DFT results

ZrSiS (P4/nmm) by r2SCAN, Reuss's bound at 300 K → bulk modulus 126 GPa; vs observed: bulk modulus = 141 GPa (tetragonal PbFCl-type, high-pressure synchrotron XRD)
cubic Y2O3 (Ia-3) by PBE+D3 → lattice constant a 10.596 Å; vs observed: a = 10.6 Å (bixbyite, phase in directionally solidified NiO-Y2O3 eutectic, X-ray diffraction)
LiNO3 (R-3c) by HSEsol → volume 9.3 Å³/atom
RbH2PO4 (I-42d) by LDA → energy of formation -2.15 eV/atom; vs observed: formation enthalpy = -1569.7 kJ/mol (298 K)
O'3-NiNaO2 (C2/m) by PBE0 → lattice constant a 5.342 Å, lattice constant b 2.805 Å, lattice constant c 5.591 Å, cell angle β 110.96 degrees; vs observed: a = 5.321, b = 2.844, c = 5.582 Å (powder diffraction, on the paper's own axes)
BaCuB2O5 (C2) by revPBE+D3 → spin moment of Cu 0.60 μB
InCl3 (C2/m) by r2SCAN → lattice constant a 6.482 Å, lattice constant b 11.216 Å, lattice constant c 6.529 Å, cell angle β 108.71 degrees; vs observed: a = 6.415, b = 11.09, c = 6.292 Å (229.99 K, X-ray diffraction, on the paper's own axes)
alpha-Sr3(PO4)2 (R-3m) by PBE0 → lattice constant a 5.405 Å, lattice constant c 19.806 Å; vs observed: a = 5.388, c = 19.786 Å (300 K, diffraction)
MnSiO3 clinopyroxene by optB86b-vdW (remark: in its own antiferromagnetic order) → net moment 0.00 μB/atom
CaGeO3 perovskite (Pnma) by RPBE → lattice constant a 5.423 Å, lattice constant b 7.619 Å, lattice constant c 5.377 Å; vs observed: a = 5.27 Å (single crystal, 295 K, single-crystal XRD, on the paper's own axes)
Sn4Ni3 (C2/m) by PBE → volume 18.3 Å³/atom; vs observed: volume = 17.86 Å³/atom (diffraction)
Pb2V3O18Se5 (Pnma) by r2SCANh → energy of formation -1.52 eV/atom
rock-salt NaCl by r2SCAN+D3 → bulk modulus 30 GPa; vs observed: bulk modulus = 24 GPa (rock salt)
scheelite-type MoPbO4 by HSEsol → lattice constant a 5.409 Å, lattice constant c 11.934 Å; vs observed: a = 5.44, c = 12.11 Å (scheelite, 298 K)
γ-Ni31Si12 by revTPSS → spin moment of Ni 0.00 μB
orthorhombic Ni2Si by MS2 → energy of formation -0.44 eV/atom; vs observed: formation enthalpy = -132 kJ/mol